crystal  space group  experiment  theory  remark  magnetization M [μB per atom]
ZnSi7AsP  #160  -  r2SCAN+rVV10  -  0.00
Mn4Cr4Mo4Si23  #5  -  r2SCAN  -  0.00
Al2Mg2LiPTe4  #20  -  r2SCAN  -  0.00
Al6Sr4O13  #217  -  r2SCAN  -  0.00
CdLi2Te2  #160  -  r2SCAN+rVV10  -  0.00
FeNaO2  #59  FeNaO2 (R-3m): saturation moment per atom 1.25 μB (in a saturating field, pulsed-field magnetization to 25 T)  r2SCAN+U+rVV10  -  0.00
LiScNbAl  F-43m  -  r2SCAN  -  0.00
LaCsTe2  #59  -  r2SCAN+rVV10  -  0.00
Al17CuBa7Se32  #1  -  r2SCAN  -  0.00
Al4Ni3O9  #2  -  r2SCAN  -  0.00
cryolite-type ScNa3F6  -  -  r2SCAN+rVV10  -  0.00
Cd15PdGe8Si8P32  #82  -  r2SCANh  -  0.00
Zr2Pa3N5  #166  -  r2SCAN  -  0.00
BeCdSi2N4  #82  -  HSE06  -  0.00
Zr3AlO  Pm-3m  -  r2SCAN  the magnetic order is undecided  0.15
SrCuSbS3  Pmn21  -  r2SCAN+rVV10  -  0.00